Computed values

[non-SCC DFTB (tight binding)] O2 Si1 (I-4m2): cell volume per atom = 19.9 Å3/atom [expt.: O2 Si1 (P3221): volume 12.56 Å³/atom (298 K, diffraction)]
[r²SCAN] C1 Mo1 N1 Ta1 (P3m1): cell volume per atom = 10.7 Å3/atom
[PBEsol] Ge1 Si2 (Cm), [010] axis strained uniaxially by +1.6% (remark: doubtful: the gap is so narrow that the bands may be inverted): average electron effective mass = 0.24 m_0
[PBEsol] BiRuO3 (R3c): DOS within ~0.2 eV of E_F = 0.617 states/eV per atom, G_VRH = 62.02 GPa, Young's modulus E in the Hill approximation = 167.6 GPa, C11 = 295.1 GPa, C12 = 208.3 GPa, C13 = 122.8 GPa